DFT results

Compound & Symmetry & Theory & Average volume per atom [Å³ per atom] & expt. \\
\hline
trimolybdenum phosphide (Mo3P) & I-42m, No. 121 & DFT-r2SCAN & 14 & volume = 14.46 Å³/atom (173 K, diffraction) \\